{"compound": "In4SeS3", "space_group": "Pm", "method": "HSE06@PBE", "calculated bandgap energy [eV]": 1.34}
{"compound": "GeSiO₄", "space_group": "P2", "method": "DFT-PBEsol", "average volume per atom [Å³/atom]": 13.2}
{"compound": "Ga₄TeSeS₂", "space_group": "Cm", "method": "DFT-r2SCAN", "relative energy E_rel (reference: Fmm2 ordering) [meV/atom]": -3.535}
{"compound": "Ga5AlAs3Sb3", "space_group": "R3", "method": "PET-OMat-S (machine-learned potential)", "average volume per atom [Å³/atom]": 27.0}
{"compound": "InSb", "space_group": "R3̄m", "system": "at a pressure of 2 GPa", "method": "DFT-PBEsol", "average volume per atom [Å³/atom]": 25.3, "expt.": "InSb (F-43m) at ambient pressure: volume 33.85 Å³/atom (diffraction)"}
{"compound": "La₂WO₆", "space_group": "Ccce", "method": "DFT-PBEsol", "ρ [g/cm³]": 7.032, "average nearest-neighbor distance [angstrom]": 2.050, "unit-cell parameter a [angstrom]": 5.720, "b-axis length [angstrom]": 16.08, "unit-cell edge length c [angstrom]": 5.728, "average of the 6 shortest interatomic distances from the La site [angstrom]": 2.473}
{"compound": "Al₃B₅N₈", "space_group": "P3m1", "method": "DFT (LDA)", "density of electronic states g(E) within roughly 0.4 eV on either side of the Fermi level [states/eV per atom]": 0.173}
{"compound": "Ta₆O₁₃", "space_group": "C2/m", "system": "+2.4% biaxial strain parallel to (001), zero out-of-plane strain", "method": "DFT-PBEsol", "density of electronic states g(E) within roughly 0.4 eV on either side of the Fermi level [states/eV per atom]": 0.285, "strain energy [meV/atom]": 21.46, "average in-plane stress (σ_xx + σ_yy)/2 (tensile > 0) [GPa]": 10.03}